Calculated properties

Formula; Space group; Functional; Remark; Formation energy from the elements [eV atom⁻¹]; lab value
tetragonal intermetallic Zn4La; I4/mmm; DFT-HSE06; doubtful: it includes the strain energy of another functional's geometry; -0.28; Zn4La (Cmcm): formation enthalpy -162 kJ/mol (powder, 298 K, solution calorimetry in liquid tin)
tetragonal diruthenium trisilicide (Ru2Si3); I4/mmm; SevenNet-l3i5 (machine-learned potential); -; -0.48; -
tetragonal NaInSiO4; I-4; DFT (LDA); doubtful: it includes the strain energy of another functional's geometry; -2.30; -
rhombohedral gold tin antimonide (AuSn2Sb); R-3m; DFT-PBEsol; -; -0.10; -
tetragonal intermetallic HfTiTaSn; P4mm; PET-OMat-S (machine-learned potential); -; -0.22; -
monoclinic lead cadmium selenide (Pb5CdSe6); C2/m; DFT-PBEsol; -; -0.52; -
tetragonal ordered Mg0.2Cd0.8S; I-4; PBEsol+D3(BJ); doubtful: it includes the strain energy of another functional's geometry; -0.81; -
monoclinic scandium bismuth sulfide (ScBiS2); C2/c; DFT-HSE06; doubtful: it includes the strain energy of another functional's geometry; -1.39; -
monoclinic intermetallic AgRhCu3; P2/m; DFT-r2SCAN; -; 0.17; -
tetragonal intermetallic RuNiCuAl3; P4mm; MACE-MPA-0 (machine-learned potential); -; -0.55; -
tetragonal intermetallic HfAgGa2; P4/mmm; DFT-PBEsol; -; -0.35; -
orthorhombic Li4CuNI2; Immm; MS0; -; -0.83; -